Nb5Mn4Ru (P4/mmm), +3% biaxial strain in the (001) plane by PBEsol -> volume 14.7 Å³ per atom
CsCl-type SrTe (Pm-3m, cubic), under an applied pressure of 3 GPa by r²SCAN -> calculated band gap 0.78 eV; vs experiment: SrTe (Fm-3m) at ambient pressure: smallest direct gap = 3.6 eV (optical spectroscopy)
tetragonal Na<sub>2</sub>AlH<sub>5</sub> (P4/mmm, tetragonal) by r2SCAN0 -> calculated smallest direct gap 4.288 eV
rhombohedral LuCuO<sub>2</sub> (R-3m, rhombohedral) by PBEsol -> bulk modulus 135 GPa
monoclinic C<sub>5</sub>H<sub>10</sub>N<sub>2</sub>O<sub>6</sub> (P2<sub>1</sub>, monoclinic), under an applied pressure of 2 GPa by rVV10 -> volume 8.0 Å³ per atom; vs experiment: C5H10N2O6 (P21) at ambient pressure: volume = 9.01 Å³/atom (80 K, diffraction)
C5H8NO3PS (P21/c) by r2SCAN+D3(BJ) -> volume 10.0 Å³ per atom; vs experiment: volume = 10.40 Å³/atom (200 K, diffraction)
tetragonal Mn<sub>4</sub>Co<sub>3</sub>Pd (P4/mmm, tetragonal) by PBEsol -> shear modulus (Hill average) 98.33 GPa, Young's modulus (Hill average) 253.1 GPa, elastic constant C11 299.1 GPa, elastic constant C12 145.2 GPa, elastic constant C13 152.3 GPa, elastic constant C33 286.7 GPa
trigonal BiSbSe<sub>2</sub>Te (P3m1, trigonal) by vdW-DF3-opt2 -> volume 30.5 Å³ per atom